Computed values

YInZrO5 (#9) / r²SCAN / atomic volume: 13 Å3/atom
CaMn3GeO8 (#8) / r2SCAN+U / atomic volume: 11 Å3/atom
TlTaO3 (#160) / r²SCAN / atomic volume: 15 Å3/atom
Cs2NaGaF6 (#82) / r²SCAN / atomic volume: 18 Å3/atom
LiLuBr2Cl2 (#13) / r2SCAN+rVV10 / atomic volume: 26 Å3/atom
scheelite-type NaTcO4 (I41/a) / PBE / atomic volume: 15 Å3/atom
BaTa2O6 (#162) / r²SCAN / atomic volume: 16 Å3/atom
NaVF6 (R-3) / r²SCAN / atomic volume: 12 Å3/atom
BiMnF6 (#84) / r2SCAN+U+rVV10 / atomic volume: 12 Å3/atom
Pb2FeNbO6 (#38) / r2SCAN+U / atomic volume: 14 Å3/atom
orthorhombic Ca2Sn / r²SCAN / atomic volume: 32 Å3/atom
Sr2CuTeO6 (#87) / r²SCAN / atomic volume: 13 Å3/atom [observed: volume = 12.49 Å³/atom (diffraction)]
KFe(OH)F3 (#62) / r²SCAN / atomic volume: 13 Å3/atom
NaCN (#44) / r2SCAN+rVV10 / atomic volume: 16 Å3/atom
CuGaBr4 (#112) / r²SCAN / atomic volume: 30 Å3/atom
layered LiCoO2 (#166) / r2SCAN+U+rVV10 / atomic volume: 8 Å3/atom [observed: volume = 8.06 Å³/atom (diffraction)]